Computed values

tetragonal RuCoAl2 in P4/mmm, No. 123, in the RuRhAl2 lattice
functional: WC
net moment: 0.00 μB per atom

tetragonal CoAgZn2 in P4/mmm, No. 123, -1% (001) biaxial strain
functional: PET-MAD-S 1.6 (machine-learned potential)
lowest optical phonon at the zone centre (negative if imaginary): 88.36 cm⁻¹

Sr2AuCrO4 in P4/mmm
functional: r2SCAN meta-GGA
remark: not the ground state
calculated band gap: 0.00 eV

hcp Mg in P63/mmc
functional: SCAN
lowest optical phonon at the zone centre (negative if imaginary): 129.4 cm⁻¹

hexagonal ZrN in P63/mmc, No. 194, [0001] axis strained uniaxially by +1%
functional: r2SCAN meta-GGA
remark: doubtful
mean Fermi velocity: 4.628 10⁵ m/s

cubic CoPdAgIn in F-43m, No. 216, under 4 GPa pressure
functional: DFT (PBE)
density of states at the Fermi level: 1.347 states/eV per atom
mean Fermi velocity: 2.188 10⁵ m/s
spin polarisation near the Fermi level: -73.75 %
largest spin moment on one atom: 1.538 μB

trigonal Zn3SSeTe in P3m1, No. 156
functional: HSE06 hybrid DFT
calculated band gap: 1.30 eV

bixbyite Y2O3
functional: DFT-LDA
remark: doubtful: it includes the strain energy of another functional's geometry
energy of formation: -3.93 eV per atom
experiment: formation enthalpy -1905.3 kJ/mol (298 K)

hexagonal ordered GaSe0.5S0.5 in P63mc, No. 186, -1.5% (0001) biaxial strain
functional: r²SCAN+D3(BJ)
strain normal to the (0001) plane: 0.724 %

monoclinic Ni3Pd in C2/m, No. 12
functional: DFT (PBEsol)
net moment: 0.58 μB per atom
experiment: Ni0.75Pd0.25 (alloy, Fm-3m): saturation moment per atom 0.59 μB

monoclinic Hf2ZrTiSi4 in Pm, No. 6
functional: SCAN
density of states within about 0.2 eV of the Fermi level: 0.246 states/eV per atom

orthorhombic BaSrTi2O6 in Amm2, No. 38, -2.4% (001) biaxial strain
functional: r2SCAN meta-GGA
remark: without LO-TO splitting
top optical phonon: 796 cm⁻¹

trigonal ZrTaNb4N6 in P3m1, No. 156, under 5 GPa pressure
functional: DFT-LDA
density of states within about 0.4 eV of the Fermi level: 0.440 states/eV per atom

orthorhombic ordered TiSi0.5Ge0.5 in Pmmm, No. 47
functional: PET-OMat-S (machine-learned potential)
lowest optical phonon at the zone centre (negative if imaginary): 87.13 cm⁻¹

tetragonal LuYTi2O6 in P4/mmm, No. 123
functional: MACE-MPA-0 (machine-learned potential)
remark: without LO-TO splitting
top optical phonon: 701 cm⁻¹

B2 ScAl in Pm-3m
functional: DFT (PBE)
density of states within about 0.2 eV of the Fermi level: 0.419 states/eV per atom
mean Fermi velocity: 4.526 10⁵ m/s

InGaPSb in Pmm2, -1.6% biaxial strain in the (001) plane
functional: DFT (PBE)
lowest optical phonon at the zone centre (negative if imaginary): 50.69 cm⁻¹

rhombohedral ordered Si0.5Ge0.5 in R-3m, No. 166
functional: DFT (PBEsol)
remark: without LO-TO splitting
top optical phonon: 467 cm⁻¹
experiment: Si0.5Ge0.5 (diamond-type random alloy, Fd-3m): highest zone-centre phonon 490 cm⁻¹ (film, 300 K, Raman scattering)

cubic ThPdSn in F-43m, No. 216, in the ThNiSn lattice
functional: HSE06 hybrid DFT
calculated smallest direct gap: 0.661 eV

orthorhombic BeCd2HgS4 in Pmm2, No. 25
functional: WC
volume: 21.8 Å³ per atom

monoclinic Si2GeN4 in P21/m, No. 11, [010] axis strained uniaxially by -1%
functional: DFT (PBEsol)
hole mass (harmonic mean over directions): 1.174 m_e
energy relative to the unstrained cell: 1.579 meV/atom
uniaxial stress, positive in tension: -4.570 GPa

tetragonal CaZnO2 in I41/amd, No. 141
functional: LAK
volume: 12.2 Å³ per atom

orthorhombic HfO2 in Pca21, No. 29, [100] axis strained uniaxially by +2%
functional: HSE06@PBE
calculated smallest direct gap: 6.505 eV
experiment: unstrained HfO2 (phase not stated): smallest direct gap 5.9 eV

wurtzite AlN in P63mc, at 2.5 GPa
functional: DFT (PBEsol)
lowest optical phonon at the zone centre (negative if imaginary): 234.3 cm⁻¹
mean electronic relative permittivity: 4.558
long-wavelength refractive index (mean over directions): 2.135
birefringence (extraordinary less ordinary index): 0.054
experiment: AlN (P63mc) at ambient pressure: electronic permittivity 4.6, refractive index 2.11 (at 1550 nm, 300 K)

TlI, 2D form, under an in-plane biaxial strain of +1%
functional: DFT-LDA
calculated band gap: 2.44 eV

zinc-blende CdSe in F-43m
functional: r2SCAN meta-GGA
bulk modulus: 52 GPa
experiment: CdSe (P63mc): bulk modulus 53.4 GPa

trigonal ordered ZrS1.5Se0.5 in P3m1, No. 156
functional: HSE06@PBE
calculated smallest direct gap: 2.104 eV

AgAu2Sn in F-43m
functional: MACE-MPA-0 (machine-learned potential)
energy of formation: -0.03 eV per atom

hexagonal Zn2InFeO5 in P63/mmc, No. 194
functional: r2SCAN meta-GGA
net moment: 0.56 μB per atom

AgAl4 in I4/mmm, on the lattice of CuAl4
functional: DFT (PBEsol)
density of states within about 0.2 eV of the Fermi level: 0.306 states/eV per atom
Drude plasma energy (mean over directions): 8.893 eV
Drude plasma energy (in the basal plane): 9.646 eV
Drude plasma energy (along c): 7.151 eV
resistivity times mean free path, ρλ (mean over directions): 7.556 10⁻¹⁶ Ω m²
resistivity times mean free path, ρλ (in the basal plane): 6.641 10⁻¹⁶ Ω m²

MoReSe4 in P-6m2, on the lattice of MoReS4
functional: r²SCAN+rVV10
density of states within about 0.2 eV of the Fermi level: 0.473 states/eV per atom

RuPtNiSi6 in P3m1
functional: PET-OMat-S (machine-learned potential)
volume: 15.0 Å³ per atom